DFT results

Task: estimate the r²SCAN result for RuPdP (#216).
Answer: length of lattice vector a 5.561 angstrom, mass density 9.208 g/cm^3, mean nearest-neighbour (NN) spacing 2.408 angstrom and separation of the closest pair of atoms 2.408 angstrom

Q: What does GGA-PBEsol give for Sr<sub>3</sub>Hg<sub>2</sub>Ge<sub>2</sub> (#71)?
A: The length of lattice vector a is 4.686 angstrom, the b-axis lattice constant is 4.484 angstrom, the length of lattice vector c is 19.54 angstrom, the mass density is 6.546 g/cm^3, the mean nearest-neighbour (NN) spacing is 2.959 angstrom and the mean Ge–neighbor distance (2 nearest neighbors) is 2.669 angstrom.

Q: What does r²SCAN give for a Hf-for-Nb substitution (site 2 of 2) in Ta<sub>5</sub>Nb<sub>3</sub>C<sub>8</sub> (#166) (16.7% Hf)?
A: The length of lattice vector a is 3.167 angstrom, the length of lattice vector c is 62.07 angstrom, the average bond length at the dopant site (6 nearest neighbors) is 2.287 angstrom and the relative change in volume per atom is 0.589 %.

Q: What does r²SCAN give for a Hf-for-Sn substitution in calcium tin oxide (#148) (1 in 8)?
A: The length of lattice vector a is 5.509 angstrom, the length of lattice vector c is 15.29 angstrom, the average bond length at the dopant site (6 nearest neighbors) is 2.102 angstrom and the relative change in volume per atom is 0.150 %.

Q: What does r²SCAN give for CuCd2GaS4 (Cm)?
A: The length of lattice vector a is 14.67 angstrom, the b-axis lattice constant is 3.923 angstrom, the length of lattice vector c is 6.801 angstrom, the mass density is 4.617 g/cm^3, the mean nearest-neighbour (NN) spacing is 2.348 angstrom and the lattice parameter β (conventional cell) is 116.6 deg.

Task: estimate the r²SCAN result for a Bi-for-Te substitution (site 1 of 5) in Ge<sub>8</sub>SSe<sub>2</sub>Te<sub>5</sub> (#1) (1 in 10) (remark: doubtful: the cells may differ in a second way, such as a distortion that only some of them made, so their differences needn't come from the stated change).
Answer: length of lattice vector a 4.143 angstrom, b-axis lattice constant 7.189 angstrom, length of lattice vector c 15.68 angstrom, average bond length at the dopant site (6 nearest neighbors) 2.999 angstrom and relative change in volume per atom 1.929 %

Task: estimate the r²SCAN result for WAlO<sub>4</sub> (#65).
Answer: length of lattice vector a 6.341 angstrom, b-axis lattice constant 6.644 angstrom, length of lattice vector c 2.830 angstrom, mass density 7.655 g/cm^3, mean nearest-neighbour (NN) spacing 1.896 angstrom and mean W–neighbor distance (6 nearest neighbors) 1.978 angstrom
In the lab, WAlO4 (C2/m) shows a density of 7.69 g/cm³ (single crystal).

Task: estimate the r²SCAN result for KGaCr2O8 (C2/m).
Answer: length of lattice vector a 8.527 angstrom, b-axis lattice constant 5.442 angstrom and length of lattice vector c 7.674 angstrom

Q: What does HSE give for Al<sub>2</sub>S<sub>2</sub>Se (#109)?
A: The length of lattice vector a is 6.867 angstrom and the length of lattice vector c is 10.46 angstrom.

Task: estimate the HSE result for Zn<sub>2</sub>GeTe<sub>4</sub> (#121).
Answer: length of lattice vector a 6.163 angstrom, length of lattice vector c 11.55 angstrom, mass density 5.402 g/cm^3, mean nearest-neighbour (NN) spacing 2.618 angstrom and separation of the closest pair of atoms 2.600 angstrom

Q: What does r²SCAN give for a Co-for-Ru substitution in MgRuNi<sub>2</sub>C (#123) (1 in 6)?
A: The length of lattice vector a is 3.807 angstrom, the length of lattice vector c is 3.931 angstrom, the average bond length at the dopant site (2 nearest neighbors) is 1.863 angstrom and the relative change in volume per atom is -1.142 %.

Task: estimate the r²SCAN result for LaZn4 (Cmcm).
Answer: length of lattice vector a 6.299 angstrom, b-axis lattice constant 10.22 angstrom, length of lattice vector c 6.006 angstrom, mass density 6.877 g/cm^3, mean nearest-neighbour (NN) spacing 2.656 angstrom and separation of the closest pair of atoms 2.487 angstrom
As measured, it has a = 6.34, b = 10.312, c = 6.122 Å (296 K, diffraction, on the paper's own axes).